DFT results

r2SCAN predicts that the (100) facet of Cs₂NF (Imm2, orthorhombic) (7.4 Å thick layer) has an electron affinity of 3.32 eV.
PBEsol+D3(BJ) gives the (112̄0) facet of ordered In₀.₅Ga₀.₅P (P3m1, trigonal) (8.0 Å thick layer) an electron affinity of 3.72 eV.
r2SCAN+rVV10 predicts that a sheet of In2SeS (R3m) (2 layers) (remark: doubtful) has an electron affinity of 4.72 eV.
HSE06@PBE gives a 2D sheet of SnSSe (Cm, monoclinic) (1 layer thick) (remark: doubtful) an electron affinity of 5.01 eV.
PBEsol gives the (001) facet of cotunnite-type thorium disulfide (8.6 Å thick layer) an electron affinity of 3.88 eV.
In the lab, MgO (Fm-3m) shows an electron affinity of 1 eV. HSE06@PBE predicts that the (110) facet of magnesium oxide (9.0 Å thick layer) has an electron affinity of 2.41 eV.
vdW-DF-cx gives a 2D sheet of SnSi₃H (H → Cl in the outermost H layer) an electron affinity of 5.16 eV.
PBE+D3(BJ) predicts that the (112̄0) facet of ordered Ga₀.₅Al₀.₅P (P3m1, trigonal) (5.8 Å thick layer) has an electron affinity of 4.48 eV.
rev-vdW-DF2 predicts that a 2D sheet of germanium diiodide (R3̄m, rhombohedral) (2-layer slab) has an electron affinity of 3.96 eV.
LDA predicts that the (010) facet of CaCd₂C₃N₆ (C2/m, monoclinic) (5.3 Å thick layer) has an electron affinity of 3.07 eV.
PBE predicts that the (100) facet of ordered Ge₀.₅Si₀.₅O₂ (Pmn2₁, orthorhombic) (7.0 Å thick layer) has an electron affinity of 5.78 eV.
r2SCAN predicts that a (100)-cut slab of GaAlO₃ (thickness ≈ 12 Å, indices referred to the ordered cell) has an electron affinity of 3.54 eV.
When NaCl (Fm-3m) is measured, the electron affinity is 0.8 eV (published photoelectric threshold minus luminescence-excitation gap). revPBE gives the (110) surface of rock-salt NaCl (Fm-3m) (11.9 Å film) an electron affinity of 1.65 eV.
revPBE+D3(BJ) predicts that a 2D sheet of ordered GaTe₀.₅Se₀.₅ (P3m1, trigonal) (4-layer slab) has an electron affinity of 3.65 eV.
As measured, the (110) surface of InSb (F-43m) has an electron affinity of 4.59 eV (single crystal, (110) face, photoelectric threshold minus gap). PBEsol gives the (110) surface of zinc-blende InSb (F-43m) (11.7 Å film) an electron affinity of 4.01 eV.
PBEsol predicts that the (112̄0) facet of InGaAsSb (R3m, rhombohedral) (8.8 Å thick layer) has an electron affinity of 3.87 eV.
PBE predicts that the (11-20) surface of AgInTe2 (R3m) (9.3 Å film) has an electron affinity of 4.44 eV.
PBEsol+D3 gives the (11-20) surface of ZnHgSTe (P3m1) (8.6 Å film) an electron affinity of 4.37 eV.
SCAN gives a (100) film of In3PAsSb (about 9 Å thick ({100} on the underlying tetragonal axes)) an electron affinity of 4.15 eV.
As measured, Ta2O5 (phase not stated) has an electron affinity of 3.3 eV. HSE06@PBE predicts that the (010) surface of Ta2O5 (Cmmm) (13.1 Å film) has an electron affinity of 3.98 eV.
r2SCAN+D3(BJ) gives a 2D sheet of TiPBr (P3m1, trigonal) (2-layer slab) (remark: doubtful) an electron affinity of 4.13 eV.
PBE0@PBE gives a 2D sheet of Sn₂Ge₂Se₃S (remark: doubtful) an electron affinity of 3.36 eV.
HSE06 gives the (100) facet of GeSc₂Te₄ (I4̄m2, tetragonal) (8.7 Å thick layer) an electron affinity of 3.82 eV.
LDA gives a 2D sheet of platinum disulfide (P3̄m1, trigonal) (2-layer slab) an electron affinity of 4.72 eV.
RPBE+D3 gives a 2D sheet of BiSbTe₃ (P2₁/m, monoclinic) (2-layer slab) an electron affinity of 4.25 eV.
PBEsol gives a (010) film of ScInN2 (about 9 Å thick, with Al for the outermost Sc) an electron affinity of 4.00 eV.
Measurements on SiO2 (amorphous) find an electron affinity of 0.9 eV (300 K, approximate). PBEsol predicts that the (110) facet of rutile-type silica (11.9 Å thick layer) has an electron affinity of 4.02 eV.
PBE predicts that a sheet of Sn3Te2Se4 has an electron affinity of 5.03 eV.
HSE03 predicts that a 2D sheet of GeSb₂Se₄ (R3m, rhombohedral) (1 layer thick) (remark: doubtful) has an electron affinity of 4.73 eV.
PBE0@PBE gives the (0001) facet of ordered Si₀.₅Ge₀.₅ (R3̄m, rhombohedral) (hydrogen-terminated film, 19.4 Å thick) an electron affinity of 3.18 eV.
PBE+D3 gives the (110) surface of zircon-type LuPO4 (I41/amd) (4.8 Å film) an electron affinity of 2.94 eV.
r2SCAN predicts that the (112̄0) facet of InGaPSb (P3m1, trigonal) (4.3 Å thick layer) has an electron affinity of 3.81 eV.